DFT results

InTiTaO₆ in Pna2₁ by r2SCAN => total magnetic moment per atom 0.00 Bohr magnetons per atom
RbCu₃S₂ in C2/m by r2SCAN+rVV10 => total magnetic moment per atom 0.00 Bohr magnetons per atom
TeI in Cm by optB86b-vdW => total magnetic moment per atom 0.00 Bohr magnetons per atom
Fe2MnSi in P4/mmm by r2SCAN => total magnetic moment per atom 1.80 Bohr magnetons per atom; vs experiment: Fe2MnSi (Fm-3m): saturation moment per atom = 0.65 μB (magnetization)
CsZn(CO₃)F in P3 by r2SCAN => total magnetic moment per atom 0.00 Bohr magnetons per atom
Cs₂Cu₃Se₃ in Cm by PBEsol => total magnetic moment per atom 0.00 Bohr magnetons per atom
TaSbO4 in C2/c by HSE06 => total magnetic moment per atom 0.00 Bohr magnetons per atom
monoclinic NaN₃ by PBEsol => total magnetic moment per atom 0.00 Bohr magnetons per atom
NdRu₂Ir₂B₄ in I4₁cd by r2SCAN+rVV10 (remark: 4f moments left out) => total magnetic moment per atom 0.00 Bohr magnetons per atom
Nb₂GeH₂ in I4/mmm by PBE => total magnetic moment per atom 0.00 Bohr magnetons per atom
NiPdH2 in P4/mmm by r2SCAN => total magnetic moment per atom 0.00 Bohr magnetons per atom
TlPbI₃ in Cmcm by r2SCAN+rVV10 => total magnetic moment per atom 0.00 Bohr magnetons per atom